Simulation summary

## LiTl2VF6 (space group C2/c)
PBE+U results
volume: 15.5 Å³/atom

## manganese bismuthide (space group No. 194), biaxially strained by -1.5% in the (11-20) plane
DFT-LDA results
volume: 20.0 Å³/atom

## GeSi4 (space group No. 166)
Tersoff (force field) results
volume: 20.5 Å³/atom

## YScAl2N4 (space group P2/m)
SevenNet-l3i5 (machine-learned potential) results
volume: 10.8 Å³/atom

## α-tin(II) sulfide (space group No. 62)
vdW-DF-cx results
volume: 24.3 Å³/atom
observed: volume 24.19 Å³/atom (diffraction)

## Pd3PtSe4S4 (space group No. 2), biaxially strained by +1.5% in the (001) plane
GGA-PBEsol results
volume: 19.9 Å³/atom

## FeVO3 (space group No. 161)
r²SCAN results
volume: 10.0 Å³/atom

## SnHfGe2 (space group No. 160)
LAK results
volume: 30.4 Å³/atom

## Ti2ScAlO6 (space group No. 123)
GGA-PBE results
volume: 11.0 Å³/atom

## RuCoPtCu (space group P4mm)
GGA-PBEsol results
volume: 12.5 Å³/atom

## Sn3SiGe4 (space group No. 215), biaxially strained by -1.2% in the (001) plane
GGA-PBEsol results
volume: 26.2 Å³/atom

## Co2NiSi6 (space group No. 164)
GFN1-xTB (tight binding) results
volume: 14.0 Å³/atom

## Na3As-type trisodium antimonide, at 8 gigapascals
PBE+D3(BJ) results
volume: 22.4 Å³/atom
observed: Na3Sb (P63/mmc) at ambient pressure: volume 29.48 Å³/atom (diffraction)

## L10 NiCo
WC results
volume: 10.4 Å³/atom

## Na2Mn2AsSb (space group No. 99), biaxially strained by -0.75% in the (001) plane
GGA-PBEsol results
volume: 20.7 Å³/atom

## HfSiO4 (space group P4/mmm)
PET-OMat-S (machine-learned potential) results
volume: 9.6 Å³/atom
observed: HfSiO4 (I41/amd): volume 10.73 Å³/atom (diffraction)

## ScInGa2O6 (space group R3), -1.5% biaxial strain in the (0001) plane
MACE-MPA-0 (machine-learned potential) results
volume: 11.1 Å³/atom

## tetragonal perovskite potassium trifluorochromate(II)
vdW-DF-C09 results
volume: 13.9 Å³/atom
observed: volume 14.69 Å³/atom (diffraction)

## NbW (space group Pm-3m)
GGA-PBE results
volume: 17.0 Å³/atom

## Pt2In3Sn (space group R3m)
GGA-PBE results
volume: 22.8 Å³/atom

## PbSi4C5 (space group No. 119)
GFN1-xTB (tight binding) results
volume: 12.3 Å³/atom

## magnesium germanium nitride (space group No. 156)
TPSS results
volume: 12.0 Å³/atom

## WMoCo2 (space group No. 65)
AM05 results
volume: 12.5 Å³/atom

## Cd6SeTe5 (space group No. 10)
PET-OMAD-S (machine-learned potential) results
volume: 26.2 Å³/atom